Calculated properties

CaIn2PbBr6 in R3 (-1.5% uniaxial strain along [0001]) was studied in PBEsol, where its V/N equals 35 Å^3/atom.

TiRb2Cl4Br2 in I4/mmm, no. 139 was studied in PET-OMat-S+D3(BJ) (machine-learned potential), where its V/N equals 29 Å^3/atom.

Within MACE-MPA-0 (machine-learned potential), TaNb3AsBi3 in Pmm2, no. 25 is found to have a V/N of 22 Å^3/atom.

Sc3Y5O4 in C2, no. 5 was studied in HSE12, where its V/N equals 18 Å^3/atom.

Al5P2AsN2 in I-4m2, no. 119 (external pressure of 6 GPa) was studied in PET-MAD-S 1.6 (machine-learned potential), where its V/N equals 15 Å^3/atom.

Within r2SCAN, ScGe2SbSe5 in Cm, no. 8 is found to have a V/N of 25 Å^3/atom.

OsZr in R-3m, no. 166 was studied in LDA, where its V/N equals 17 Å^3/atom. In experiments on OsZr (Pm-3m), the volume is 17.37 Å³/atom (diffraction).

RhRuBaP2 in I-4m2, no. 119 was studied in HSE06, where its V/N equals 20 Å^3/atom.

CuGaGe in F-43m was studied in PET-OMAD-S (machine-learned potential), where its V/N equals 16 Å^3/atom.

Mg3CaSe4 in Cm, no. 8 (-2.4% axial strain in the [010] direction) was studied in r²SCAN+D3(BJ), where its V/N equals 28 Å^3/atom.

Mo5Ta in Cmmm, no. 65 was studied in PBEsol, where its V/N equals 16 Å^3/atom.

Al2ZrSrBa2O9 in P-3m1, no. 164 was studied in MACE-MPA-0 (machine-learned potential), where its V/N equals 13 Å^3/atom.

Within r2SCAN, NiIrMnV in Pmmm, no. 47 (remark: doubtful) is found to have a V/N of 13 Å^3/atom.

CaGeP2 in I-42d, no. 122 was studied in PBEsol, where its V/N equals 22 Å^3/atom.

V2RbCsN4 in F-43m, no. 216 (+2% axial strain in the [110] direction) was studied in HSE06, where its V/N equals 18 Å^3/atom.

Within PBEsol, InAl4P5 in R3m (-0.5% biaxial strain in the (0001) plane) is found to have a V/N of 21 Å^3/atom.

ScAlN2 in P3m1 was studied in r2SCAN, where its V/N equals 12 Å^3/atom.

SiP in R3m, no. 160 (+1% axial strain in the [1-100] direction) was studied in SevenNet-l3i5+D3(BJ) (machine-learned potential), where its V/N equals 20 Å^3/atom. When unstrained SiP (Cmc21) is measured, the volume is 20.64 Å³/atom (293 K, diffraction).

AlGa2B2Sb5 in R3m, no. 160 was studied in PBEsol, where its V/N equals 24 Å^3/atom.

rock-salt BaTe was studied in PBEsol, where its V/N equals 42 Å^3/atom. In experiments on BaTe (Fm-3m), the volume is 42.62 Å³/atom (diffraction).

Within MS1, BiLiOSe in P4/nmm, no. 129 (under biaxial strain of -0.75% in the (001) plane) is found to have a V/N of 18 Å^3/atom.

Tl2ZrF6 in P-3m1 (at 2.5 GPa) was studied in PET-MAD-S 1.6 (machine-learned potential), where its V/N equals 16 Å^3/atom.

Within r²SCAN+SOC, Cu4PdHf in F-43m, no. 216 is found to have a V/N of 13 Å^3/atom.

Within PET-OMat-S (machine-learned potential), CuAgCoTi in P4mm, no. 99 is found to have a V/N of 14 Å^3/atom.